InGa2Al4N7 (R3m), neutral Li interstitial, 42-atom cell by HSE06 => calculated largest spacing between adjacent energy levels near the Fermi level 1.763 eV, calculated E_gap (HOMO-LUMO) 0.000 eV
ilmenite-type ZnSiO3 by r2SCAN+rVV10 => calculated largest spacing between adjacent energy levels near the Fermi level 4.769 eV, calculated E_gap (HOMO-LUMO) 4.769 eV
TlBi2Cl7 (P-1, triclinic), neutral Cl vacancy (V_Cl) (site 5 of 7), 40-atom cell by HSE06 => calculated largest spacing between adjacent energy levels near the Fermi level 2.640 eV, calculated E_gap (HOMO-LUMO) 1.182 eV, total spin moment per cell 1 μ_B, highest spin moment of any atom 0.343 μ_B
SiP (P-3m1, trigonal), neutral Si vacancy (V_Si), 36-atom cell by HSE06+D3(BJ) => calculated largest spacing between adjacent energy levels near the Fermi level 0.825 eV, calculated E_gap (HOMO-LUMO) 0.000 eV; vs experiment: undoped SiP (Cmc21): band gap = 1.71 eV
Ag3PtF7 (Cm), neutral Pt interstitial, 33-atom cell by r2SCAN => calculated largest spacing between adjacent energy levels near the Fermi level 1.252 eV, calculated E_gap (HOMO-LUMO) 1.252 eV
MgZn2Se3 (I-4m2), neutral Se vacancy (next to 4 Zn), 30-atom cell by HSE06 => calculated largest spacing between adjacent energy levels near the Fermi level 2.602 eV, calculated E_gap (HOMO-LUMO) 2.602 eV
MgGeNb2O8 (Cm, monoclinic) by B1WC => calculated largest spacing between adjacent energy levels near the Fermi level 4.715 eV, calculated E_gap (HOMO-LUMO) 4.715 eV
InGa5As3Sb3 (Cm, monoclinic) by HSE06 => calculated largest spacing between adjacent energy levels near the Fermi level 0.662 eV, calculated E_gap (HOMO-LUMO) 0.662 eV
Na2AuCoO4 (Amm2), neutral O interstitial, 32-atom cell by r2SCAN+rVV10 (remark: not the ground state; doubtful) => calculated largest spacing between adjacent energy levels near the Fermi level 0.674 eV, calculated E_gap (HOMO-LUMO) 0.674 eV
Cd3HgZn2S6 (P3m1, trigonal), Ga at the Cd position (Ga_Cd) (site 1 of 3), 1 in 12 by PBEsol => calculated largest spacing between adjacent energy levels near the Fermi level 0.479 eV, calculated E_gap (HOMO-LUMO) 0.000 eV
Cu2HgSiS4 (Pmn21), Sn substituting for S (site 1 of 3), 1 in 16 by DSH => calculated largest spacing between adjacent energy levels near the Fermi level 1.274 eV, calculated E_gap (HOMO-LUMO) 1.274 eV
TlCuHfS3 (Cmcm, orthorhombic), Br at the S position (Br_S) (3-fold site), 1 in 18 by HSEsol (remark: doubtful) => calculated largest spacing between adjacent energy levels near the Fermi level 1.308 eV, total spin moment per cell 0.999 μ_B, highest spin moment of any atom 0.142 μ_B
γ-Si3N4, Pd at the Si position (Pd_Si) (6-fold site), 16.7% Pd by r2SCAN => calculated largest spacing between adjacent energy levels near the Fermi level 1.654 eV, calculated E_gap (HOMO-LUMO) 1.654 eV; vs experiment: undoped Si3N4 (c (cubic), Fd-3m): band gap = 4.8 eV
titanite-type CaGe2O5 (C2/c, monoclinic), Mg at the Ge position (Mg_Ge) (6-fold site), 1 in 8 by DD-RSH-CAM (remark: doubtful: the cells may differ in a second way, such as a distortion that only some of them made, so their differences needn't come from the stated change) => calculated largest spacing between adjacent energy levels near the Fermi level 5.228 eV
Ba3Ti2MnO9 (P-3m1), neutral Ti-on-Ba antisite (site 1 of 2), 45-atom cell by r2SCAN0 (remark: doubtful: the cell's symmetry or starting geometry may have kept it from a lower structure) => calculated largest spacing between adjacent energy levels near the Fermi level 1.788 eV, calculated E_gap (HOMO-LUMO) 1.778 eV
Ge2AlTaO6, Bi at the Ge position (Bi_Ge) in a sheet, 1 in 6 by LDA+U => calculated largest spacing between adjacent energy levels near the Fermi level 2.249 eV, calculated E_gap (HOMO-LUMO) 0.195 eV
NaMgIrH6 (F-43m, cubic), Au at the Mg position (Au_Mg), 1 in 4 by r2SCAN => calculated largest spacing between adjacent energy levels near the Fermi level 3.015 eV, calculated E_gap (HOMO-LUMO) 0.000 eV
ordered Sc0.125Ga0.5Al0.375N (Cm, monoclinic), neutral Ga vacancy (V_Ga) (site 4 of 4), 32-atom cell by HSE06 => calculated largest spacing between adjacent energy levels near the Fermi level 1.085 eV, total spin moment per cell 3 μ_B, highest spin moment of any atom 0.597 μ_B
Cd3Zn3S4Te2 (Cm, monoclinic), neutral antisite Te on the Zn sublattice (Te_Zn) (site 1 of 3), 36-atom cell by r2SCAN => calculated largest spacing between adjacent energy levels near the Fermi level 0.822 eV, calculated E_gap (HOMO-LUMO) 0.822 eV
YScGa2N4 (P2/m, monoclinic), neutral Y vacancy (V_Y), 32-atom cell by MS-B86bl => calculated largest spacing between adjacent energy levels near the Fermi level 1.511 eV, calculated E_gap (HOMO-LUMO) 0.000 eV
aluminate sodalite Cd4Al6O12Te, Pb at the Al position (Pb_Al), 1 in 12 by N12-SX => calculated largest spacing between adjacent energy levels near the Fermi level 1.576 eV, calculated E_gap (HOMO-LUMO) 1.012 eV, total spin moment per cell 1 μ_B, highest spin moment of any atom 0.192 μ_B
Rb2ThSnS4 (P2/m, monoclinic), neutral S vacancy (V_S) (next to 2 Sn and 1 Th), 32-atom cell by HSE06 => calculated largest spacing between adjacent energy levels near the Fermi level 1.003 eV, calculated E_gap (HOMO-LUMO) 1.003 eV
ordered In0.5Ga0.5S0.5Se0.5 (P2/m, monoclinic), Cd at the In position (Cd_In), 1 in 8 by r2SCAN => calculated largest spacing between adjacent energy levels near the Fermi level 1.145 eV, calculated E_gap (HOMO-LUMO) 0.000 eV
ordered Hg0.5Zn0.5C2N2Se2 (P1, triclinic), neutral native N interstitial (N_i), 28-atom cell by DD-RSH-CAM => calculated largest spacing between adjacent energy levels near the Fermi level 3.428 eV, calculated E_gap (HOMO-LUMO) 3.428 eV, total spin moment per cell 1 μ_B, highest spin moment of any atom 0.301 μ_B